Ag2AsCs4P (space group Amm2, orthorhombic) was studied in PET-MAD-S 1.6 (machine-learned potential) (remark: without LO-TO splitting), where its top zone-centre optical mode equals 278 1/cm. Within DFT (PBEsol), AsCsMg4N2 (space group P4/mmm, tetragonal) is found to have an enthalpy of formation of -0.45 eV per atom. MgOZn3 (space group Pm-3m, cubic) was studied in OFR2, where its density of states N(E) averaged over approximately EF ± 0.2 eV equals 0.331 states/eV per atom. Within MACE-MPA-0 (machine-learned potential), NO2TiY (space group I2_12_12_1, orthorhombic) is found to have an enthalpy of formation of -2.77 eV per atom. Al4AsGaP4 (space group R3m, rhombohedral) was studied in HSE12, where its computed band gap equals 2.31 eV. Within DFT (r2SCAN), cubic perovskite barium ruthenate (space group Pm-3m, cubic) is found to have a cell volume per atom of 13.0 Å³/atom. Measurements on BaRuO3 (R-3m) find a volume of 13.78 Å³/atom (diffraction). Within DFT (PBEsol), CoPd3 (space group P6_3/mmc, hexagonal) ((0001) plane strained biaxially by +1.5%) is found to have a computed band gap of 0.00 eV. Ag4InSn2Sb (space group Pmm2) was studied in DFT (r2SCAN) (remark: doubtful: it relaxed to a cell whose proportions differ from the given one's by over 8%), where its cell volume per atom equals 22.5 Å³/atom. Ga3NbV4 (space group I4/mmm, tetragonal) was studied in DFT (r2SCAN), where its enthalpy of formation equals -0.13 eV per atom. Within DD-RSH-CAM, NiO6SeSr (space group P312, trigonal) (with the lattice vectors of SrNiTeO6) is found to have a computed smallest direct gap of 3.813 eV. Ge2Mg2PSb3 (space group C2, monoclinic) was studied in hybrid DFT (HSE06), where its computed smallest direct gap equals 1.189 eV. CdMg2Te4Zn (space group Pm, monoclinic) was studied in GLLB-SC, where its computed band gap equals 2.19 eV. CsHgKPb (space group Ama2, orthorhombic) was studied in hybrid DFT (HSE06), where its computed smallest direct gap equals 0.809 eV. Within DFT (LDA), CaI4Tl2 (space group C2/m, monoclinic) is found to have an electron effective mass m* of 0.44 mₑ. Within r2SCAN+D3(BJ), CH4N2Te (space group P2_12_12, orthorhombic) (at p = 0.5 GPa) is found to have a computed smallest direct gap of 2.251 eV. BaO9Sr2Ti3 (space group P-3m1, trigonal) (+1.6% [11-20] uniaxial strain) was studied in mBJ (remark: doubtful: the result may have an error that comes from the set-up or the analysis), where its electron effective mass m* equals 0.79 mₑ. F6MgV (space group C2/m, monoclinic) ((100) biaxial strain, ε∥ = +2%, ε⊥ = 0) was studied in DFT (PBEsol), where its magnetic moment per atom equals 0.12 μ_B/atom. Fe5Sn (space group C2/m, monoclinic) (non-spin-polarized) was studied in DFT (r2SCAN), where its ρ equals 9.495 g/cm3 and its mean nearest-neighbor separation equals 2.370 Å. Within vdW-DF-cx, LaMoO6Sb (space group P312, trigonal) is found to have an enthalpy of formation of -2.40 eV per atom. Within PET-OMat-S (machine-learned potential), CoZn8 (space group P-62m, hexagonal) is found to have an arithmetic mean of the Voigt and Reuss shear moduli of 21.64 GPa, a Young's modulus E in the Hill approximation of 59.28 GPa, a c11 of 127.3 GPa, a c12 of 68.79 GPa, a c13 of 51.94 GPa and a c33 of 95.63 GPa. Within hybrid DFT (HSE06), CoMoRu2 (space group Pmm2, orthorhombic) is found to have an enthalpy of formation of 0.21 eV per atom. Within hybrid DFT (HSE06), Al2HfMgO6 (space group R3, rhombohedral) is found to have a computed band gap of 7.08 eV. Ti3Ir (space group Fm-3m) was studied in SevenNet-0 (machine-learned potential) (remark: not the ground state), where its softest optical mode frequency at q = 0 (negative if unstable) equals 94.08 1/cm. STe2Zn3 (space group P3m1, trigonal) was studied in hybrid DFT (HSE06), where its electron effective mass m* equals 0.18 mₑ.